DFT results

At the v2-sregTM level, Ti₂MoAl₃ [Cmmm] shows an electronic DOS in a window of about ±0.2 eV centered on the Fermi energy of 0.695 states/eV per atom.
At the HSE12s level, a neutral Si vacancy (next to 4 Si) in a sheet of Si2Se (24-atom cell) (remark: doubtful) shows an E_vac − E_VBM of 5.57 eV.
At the BEEF-vdW level, a slab cut parallel to the (112̄0) plane of Ni₂AgIn₂ (approx. thickness 9 Å, Co instead of the outermost Ag) shows an electronic DOS in a window of about ±0.2 eV centered on the Fermi energy of 0.765 states/eV per atom, a spin polarization near EF of -30.94 % and a maximum spin magnetic moment on a single atom of 1.585 Bohr magnetons.
According to HSE, GeTiO₄ [Pmmm] has a crystal density of 5.193 g/cc, an average nearest-neighbour interatomic distance of 1.904 angstrom, a length of lattice vector a of 2.897 angstrom, a cell parameter along the b axis of 6.381 angstrom, a c lattice constant of 6.382 angstrom and a mean bond length at the Ti site for 6-fold coordination of 1.935 angstrom.
According to HSE, the (010) FeCr₂Se₄ surface [C2/m] (thickness t = 7.2 Å) (remark: doubtful: it includes the strain energy of another functional's geometry) has a surface energy γ of 0.77 J/m^2.
According to GGA-PBEsol, the (101) SrMg₃La₂ surface [P4/mmm] (thickness t = 15.1 Å) has a WF of 2.97 eV.
At the r²SCAN level, the (100) Hf₄TiN₅ surface [I4/m] (thickness t = 3.5 Å) shows an average nearest-neighbour interatomic distance of 2.077 angstrom, a film thickness t from the outermost nuclear positions of 3.041 angstrom and a min. internuclear distance of 2.034 angstrom.
According to GGA-PBEsol, the (010) surface of Cs2BaCd2Te4 [C2/m] (4.7 Å film) has a computed lowest direct bandgap of 1.979 eV.
At the GGA-PBEsol level, Sn₃SiO₈ [P3] (remark: doubtful) shows a hole effective mass (harmonic mean over directions) of 4.290 m0.
At the GGA-PBEsol level, La3NTeSe [P21/m] shows an electronic DOS in a window of about ±0.4 eV centered on the Fermi energy of 0.483 states/eV per atom, a shear modulus (VRH average) of 27.19 GPa, a VRH Young's modulus of 68.73 GPa, a Poisson's ratio (Hill) of 0.264, a vL (polycrystal) of 3.764 km s⁻¹ and a polycrystalline shear wave velocity of 2.131 km s⁻¹.
At the r²SCAN level, palladium incorporated on the gallium sublattice in gallium phosphide (1 in every 27 substituted) (remark: doubtful: the moment doesn't fit the electron count, so bands are partly filled on this k-mesh) shows a net spin magnetic moment per cell of 1.25 Bohr magnetons and a maximum spin magnetic moment on a single atom of 0.296 Bohr magnetons.
According to rMGGAC, a slab cut parallel to the (010) plane of thallium fluoride (approx. thickness 9 Å, Cs instead of the outermost Tl) has an electron affinity of 0.40 eV.
At the PET-OMat-S (machine-learned potential) level, cobalt incorporated on the iridium sublattice in Ti₂Ir₂Au [P4/mbm] (1 in every 12 substituted) shows a substitutional energy of 0.76 eV.
At the GGA-PBEsol level, lithium incorporated on the cobalt sublattice in V₃Co [Pm3̄n] (1 in every 8 substituted) shows an electronic DOS in a window of about ±0.4 eV centered on the Fermi energy of 1.064 states/eV per atom.
According to GGA-PBEsol, the (100) surface of BaPd2Sb2 [P4/nmm] (4.7 Å film) has an electronic DOS in a window of about ±0.2 eV centered on the Fermi energy of 0.585 states/eV per atom.
According to LDA, the (100) surface of BaAuNiSn2 [P4/nmm] (4.7 Å film) has a WF of 3.12 eV.
At the HSE level, KScTi₂O₆ [C2/c] shows a mean atomic volume of 15.9 Å^3/atom.
At the optB88-vdW level, AgPd₅InSb [I4mm] (remark: doubtful: it includes the strain energy of another functional's geometry) shows a formation energy referenced to the I4/mmm phases of Ag₆InSb and Pd₆InSb of -53.84 meV/atom.
According to optB88-vdW, lead incorporated on the bismuth sublattice in Pd₆ZnBi [P4/mmm] (1 in every 4 substituted) (remark: doubtful: it includes the strain energy of another functional's geometry) has a substitutional energy of -0.06 eV.
At the HSE level, the (100) Au₅Ag₄ surface [I4/mmm] (thickness t = 8.6 Å) (remark: doubtful) shows a WF of 4.53 eV.
At the vdW-DF-cx level, a neutral W-on-Se antisite (site 1 of 7) in TaW3SSe7 [Cm] (24-atom cell) shows an electronic DOS in a window of about ±0.4 eV centered on the Fermi energy of 0.422 states/eV per atom.
At the r²SCAN level, Ta₆AgAu₃ [Amm2] shows an electronic DOS in a window of about ±0.4 eV centered on the Fermi energy of 0.556 states/eV per atom, a shear modulus (VRH average) of 73.10 GPa, a VRH Young's modulus of 195.7 GPa, a formation energy referenced to the I4/mmm phases of Ta₃Ag₂ and Ta₃Au₂ of -6.280 meV/atom, a Poisson's ratio (Hill) of 0.338 and a vL (polycrystal) of 4.208 km s⁻¹.
According to TASK, arsenic incorporated on the selenium sublattice (site 3 of 3) in K₂TeSe₃ [P2₁/c] (1 in every 12 substituted) (remark: doubtful) has a net spin magnetic moment per cell of 0.500 Bohr magnetons and a maximum spin magnetic moment on a single atom of 0.164 Bohr magnetons.
According to r²SCAN-L, cadmium incorporated on the zinc sublattice in Hg₄ZnSe₅ [I4̄m2] (1 in every 5 substituted) has a computed ε(lowest unoccupied) − ε(highest occupied) of 0.000 eV.
At the PET-MAD-S 1.6 (machine-learned potential) level, LaRhNP [P4/nmm] shows a shear modulus (VRH average) of 75.97 GPa, a VRH Young's modulus of 194.3 GPa, an elastic stiffness constant C11 of 218.3 GPa, an elastic stiffness constant C12 of 94.39 GPa, an elastic stiffness constant C13 of 101.6 GPa and an elastic stiffness constant C33 of 303.1 GPa.
At the r²SCAN level, silver incorporated on the niobium sublattice in NbIr [P4/mmm] (1 in every 16 substituted) shows a substitutional energy of 1.89 eV.
At the r²SCAN+SOC level, the (112̄0) Sc₄GaGeC₂ surface [P6̄m2] (thickness t = 8.2 Å) shows a WF of 2.93 eV.
At the optPBE-vdW level, Cu₄In₄Se₅S₃ [Imm2] shows a mean atomic volume of 24.4 Å^3/atom.
According to TASK, gold incorporated on the cadmium sublattice in Cd₂ZnSe₃ [Imm2] (1 in every 10 substituted) has a computed largest gap near EF of 1.737 eV and a computed ε(lowest unoccupied) − ε(highest occupied) of 0.000 eV. Experimentally, undoped Cd2ZnSe3 (alloy, P63mc) has a band gap of 1.99 eV (295 K, photoluminescence).
According to PET-OMat-S (machine-learned potential), V₂OH₄ [C2/m] has a bulk elastic modulus of 74 GPa.
At the HISS level, the (110) surface of SrNi2In2 [C2/m] (11.4 Å film) shows an electronic DOS in a window of about ±0.2 eV centered on the Fermi energy of 0.420 states/eV per atom.
At the r²SCAN level, the (112̄0) copper indium sulfide surface [R3m] (thickness t = 3.9 Å) shows an E_vac − E_VBM of 5.60 eV. Experimentally, CuInS2 (I-42d) has an ionisation energy of 5.05 eV.